First-principles data

3R-WS2 (R3m, no. 160) | LDA | directional harmonic mean hole mass ⟨1/m_h*⟩⁻¹ 0.576 m_e; vs observed: WS2 (single layer, P63/mmc): hole mass = 0.39 m_e (monolayer, film, 300 K, parabolic fit of ARPES bands)
2H-PbI2 | LDA | directional harmonic mean hole mass ⟨1/m_h*⟩⁻¹ 0.612 m_e
Sn2S3Se (Cm, no. 8), free-standing 2D crystal, 1 layer thick | PBE+D3(BJ) | directional harmonic mean hole mass ⟨1/m_h*⟩⁻¹ 0.469 m_e
CsTlSnF6 (P3m1, no. 156) | LDA (remark: doubtful) | directional harmonic mean hole mass ⟨1/m_h*⟩⁻¹ 2.992 m_e
BN (P-6m2, no. 187), free-standing 2D crystal, 2L | rev-vdW-DF2 | directional harmonic mean hole mass ⟨1/m_h*⟩⁻¹ 1.325 m_e
In3GaSe4 (Cm, no. 8) | PBE+D3(BJ) | directional harmonic mean hole mass ⟨1/m_h*⟩⁻¹ 0.123 m_e
W3MoSe3S3Te2 (Pm, no. 6) | GGA-PBE | directional harmonic mean hole mass ⟨1/m_h*⟩⁻¹ 0.934 m_e
ScGa3O6 (R3, no. 146) | WC (remark: doubtful) | directional harmonic mean hole mass ⟨1/m_h*⟩⁻¹ 1.957 m_e